Computed values

Task: estimate the revTPSS result for scheelite-type MoBaO$_4$.
Answer: isotropic shear modulus 23.9 GPa, isotropic Young's modulus 63.0 GPa, isotropic Poisson's ratio 0.320, elastic constant C11 91.1 GPa, elastic constant C12 51.6 GPa and elastic constant C13 41.3 GPa

Task: estimate the revPBE+D3 result for calcite (CaCO$_3$).
Answer: isotropic shear modulus 32.2 GPa, isotropic Young's modulus 84.6 GPa, isotropic Poisson's ratio 0.313, elastic constant C11 149 GPa, elastic constant C12 58.8 GPa and elastic constant C13 54.1 GPa
Measurements on it find a shear modulus of 32 GPa (calcite), a Young's modulus of 84 GPa (calcite, polycrystal, quasi-isotropic average), a Poisson's ratio of 0.314 (calcite, 298 K, Hill average from measured single-crystal stiffnesses, ultrasonic pulse), a C11 of 144 GPa (single crystal, at 273 or 293 K), a C12 of 53.9 GPa (calcite) and a C13 of 53.4 GPa (calcite, single crystal, 298 K).

Task: estimate the HSEsol result for skutterudite Ru$_4$PrP$_{12}$.
Answer: isotropic shear modulus 118 GPa, isotropic Young's modulus 296 GPa, isotropic Poisson's ratio 0.249, elastic constant C11 349 GPa, elastic constant C12 120 GPa and elastic constant C13 120 GPa

Task: estimate the HSE06+D3 result for spinel Cr$_2$ZnO$_4$.
Answer: isotropic shear modulus 82.4 GPa, isotropic Young's modulus 219 GPa, isotropic Poisson's ratio 0.326, elastic constant C11 293 GPa, elastic constant C12 168 GPa and elastic constant C13 168 GPa

Task: estimate the B3LYP result for matlockite-type SrClF (P4/nmm, No. 129).
Answer: isotropic shear modulus 22.9 GPa, isotropic Young's modulus 59.3 GPa, isotropic Poisson's ratio 0.292, elastic constant C11 84.6 GPa, elastic constant C12 25.0 GPa and elastic constant C13 37.0 GPa
In experiments on it, the C11 is 93.8 GPa (ultrasonic and Brillouin scattering) and the C12 is 29.6 GPa (ultrasonic and Brillouin scattering).

Q: What does LDA give for rhombohedral Sb?
A: The isotropic shear modulus is 33.0 GPa, the isotropic Young's modulus is 80.7 GPa, the isotropic Poisson's ratio is 0.223, the elastic constant C11 is 111 GPa, the elastic constant C12 is 27.0 GPa and the elastic constant C13 is 30.0 GPa.
When it is measured, the shear modulus is 20 GPa (trigonal), the Young's modulus is 75.8 GPa, the Poisson's ratio is 0.25 (α-As type), the C11 is 101 GPa (α-As type), the C12 is 30.9 GPa (295 K, quoted from Pace et al.) and the C13 is 26.4 GPa (single crystal, ultrasonic pulse echo).

Task: estimate the optB86b-vdW result for A15-type V$_3$Ge.
Answer: isotropic shear modulus 46.2 GPa, isotropic Young's modulus 128 GPa, isotropic Poisson's ratio 0.390, elastic constant C11 250 GPa, elastic constant C12 166 GPa and elastic constant C13 166 GPa
Experiment gives it a C11 of 286.6 GPa (A15, single crystal, 77 K) and a C12 of 108.2 GPa (A15, single crystal, 298 K).

Q: What does PBE give for skutterudite RhAs$_3$?
A: The isotropic shear modulus is 73.0 GPa, the isotropic Young's modulus is 181 GPa, the isotropic Poisson's ratio is 0.241, the elastic constant C11 is 221 GPa, the elastic constant C12 is 64.0 GPa and the elastic constant C13 is 64.0 GPa.

Task: estimate the optB88-vdW result for CdI2-type CoBr$_2$.
Answer: isotropic shear modulus 11.9 GPa, isotropic Young's modulus 30.9 GPa, isotropic Poisson's ratio 0.299, elastic constant C11 62.2 GPa, elastic constant C12 28.0 GPa and elastic constant C13 11.0 GPa

Q: What does HSE06+D3 give for 3C-Ag?
A: The isotropic shear modulus is 37.9 GPa, the isotropic Young's modulus is 102 GPa, the isotropic Poisson's ratio is 0.353, the elastic constant C11 is 141 GPa, the elastic constant C12 is 104 GPa and the elastic constant C13 is 104 GPa.
Experiment gives Ag (Fm-3m) a shear modulus of 30.3 GPa (fcc), a Young's modulus of 82.7 GPa (isotropic), a Poisson's ratio of 0.367 (293 K, isotropic aggregate), a C11 of 124 GPa (fcc, 298 K) and a C12 of 89.7 GPa (single crystal, 293 K, isothermal).

Q: What does r2SCAN+rVV10 give for Ca2N (R-3m)?
A: The isotropic shear modulus is 16.3 GPa, the isotropic Young's modulus is 42.6 GPa, the isotropic Poisson's ratio is 0.310, the elastic constant C11 is 108 GPa, the elastic constant C12 is 29.7 GPa and the elastic constant C13 is 5.9 GPa.

Task: estimate the BEEF-vdW result for tetragonal WSi2 (I4/mmm).
Answer: isotropic shear modulus 194 GPa, isotropic Young's modulus 450 GPa, isotropic Poisson's ratio 0.162, elastic constant C11 425 GPa, elastic constant C12 119 GPa and elastic constant C13 93.3 GPa
As measured, it has a shear modulus of 204 GPa, a Young's modulus of 438 GPa (tetragonal), a Poisson's ratio of 0.15 (single crystal, ultrasonic pulse echo at room temperature), a C11 of 442.8 GPa, a C12 of 121.7 GPa and a C13 of 81 GPa.

Q: What does BLYP give for half-Heusler CoHfSb (F$\bar{4}$3m, No. 216)?
A: The isotropic shear modulus is 70.3 GPa, the isotropic Young's modulus is 177 GPa, the isotropic Poisson's ratio is 0.261, the elastic constant C11 is 234 GPa, the elastic constant C12 is 68.3 GPa and the elastic constant C13 is 68.3 GPa.
In experiments on CoHfSb (F-43m), the Young's modulus is 192 GPa (half-Heusler, polycrystal, PEM).

Task: estimate the r2SCAN result for chalcopyrite-type SnZnP$_2$.
Answer: isotropic shear modulus 43.7 GPa, isotropic Young's modulus 109 GPa, isotropic Poisson's ratio 0.252, elastic constant C11 112 GPa, elastic constant C12 54.0 GPa and elastic constant C13 54.1 GPa

Q: What does LDA give for Co$_2$Sr$_2$O$_5$ (Ima2, No. 46)?
A: The isotropic shear modulus is 44.0 GPa, the isotropic Young's modulus is 118 GPa, the isotropic Poisson's ratio is 0.346, the elastic constant C11 is 134 GPa, the elastic constant C12 is 117 GPa and the elastic constant C13 is 104 GPa.

Q: What does PBE0 give for Al (Fm$\bar{3}$m, No. 225)?
A: The isotropic shear modulus is 33.7 GPa, the isotropic Young's modulus is 89.2 GPa, the isotropic Poisson's ratio is 0.323, the elastic constant C11 is 135 GPa, the elastic constant C12 is 58.9 GPa and the elastic constant C13 is 58.9 GPa.
Experimentally, it has a shear modulus of 26 GPa (bulk), a Young's modulus of 70.6 GPa, a Poisson's ratio of 0.35 (293 K), a C11 of 108.2 GPa (fcc) and a C12 of 61.9 GPa (fcc, single crystal, extrapolated to 0 K).

Q: What does r2SCAN0 give for rock-salt PbSe (Fm$\bar{3}$m, No. 225)?
A: The isotropic shear modulus is 31.4 GPa, the isotropic Young's modulus is 78.9 GPa, the isotropic Poisson's ratio is 0.258, the elastic constant C11 is 134 GPa, the elastic constant C12 is 14.4 GPa and the elastic constant C13 is 14.4 GPa.
In the lab, it shows a shear modulus of 25.9 GPa (clausthalite), a Young's modulus of 65.2 GPa (rock salt, ultrasonic sound velocity), a Poisson's ratio of 0.27 (polycrystal, PECS sintered), a C11 of 123.7 GPa (rock salt, 298 K) and a C12 of 19 GPa (300 K).

Task: estimate the PBE result for β-GaLiO$_2$.
Answer: isotropic shear modulus 47.2 GPa, isotropic Young's modulus 120 GPa, isotropic Poisson's ratio 0.267, elastic constant C11 165 GPa, elastic constant C12 63.9 GPa and elastic constant C13 48.0 GPa

Q: What does r2SCAN+rVV10 give for InTi$_2$C (P6$_3$/mmc, No. 194)?
A: The isotropic shear modulus is 109 GPa, the isotropic Young's modulus is 260 GPa, the isotropic Poisson's ratio is 0.195, the elastic constant C11 is 312 GPa, the elastic constant C12 is 72.5 GPa and the elastic constant C13 is 60.3 GPa.

Q: What does B3LYP give for MgIn2S4 (Imma)?
A: The isotropic shear modulus is 29.0 GPa, the isotropic Young's modulus is 76.1 GPa and the isotropic Poisson's ratio is 0.312.

Task: estimate the r2SCAN result for ilmenite TiMgO$_3$.
Answer: isotropic shear modulus 95.1 GPa, isotropic Young's modulus 242 GPa, isotropic Poisson's ratio 0.274, elastic constant C11 345 GPa, elastic constant C12 145 GPa and elastic constant C13 91.5 GPa

Task: estimate the r2SCANh result for spinel ZnCr2S4 (Fd-3m).
Answer: isotropic shear modulus 48.7 GPa, isotropic Young's modulus 125 GPa, isotropic Poisson's ratio 0.287, elastic constant C11 148 GPa, elastic constant C12 73.3 GPa and elastic constant C13 73.3 GPa

Q: What does PBE+D3 give for rutile ZnF$_2$?
A: The isotropic shear modulus is 33.4 GPa, the isotropic Young's modulus is 90.5 GPa, the isotropic Poisson's ratio is 0.353, the elastic constant C11 is 116 GPa, the elastic constant C12 is 90.8 GPa and the elastic constant C13 is 86.4 GPa.
Experiment gives it a shear modulus of 39.4 GPa, a Poisson's ratio of 0.341 (rutile, 298 K, Hill average of single-crystal constants, ultrasonic pulse), a C11 of 125.5 GPa, a C12 of 91.8 GPa and a C13 of 83 GPa.

Q: What does rVV10 give for rock-salt SrO (Fm$\bar{3}$m, No. 225)?
A: The isotropic shear modulus is 58.1 GPa, the isotropic Young's modulus is 143 GPa, the isotropic Poisson's ratio is 0.234, the elastic constant C11 is 177 GPa, the elastic constant C12 is 46.2 GPa and the elastic constant C13 is 46.2 GPa.
When it is measured, the shear modulus is 58.1 GPa (298 K), the Young's modulus is 146.9 GPa (240 K, Hill average of single-crystal elastic constants), the Poisson's ratio is 0.212 (rock salt, single crystal, 300 K, Hill average from single-crystal constants, ultrasonic pulse), the C11 is 173 GPa (NaCl type, single crystal, 298 K, adiabatic) and the C12 is 47 GPa.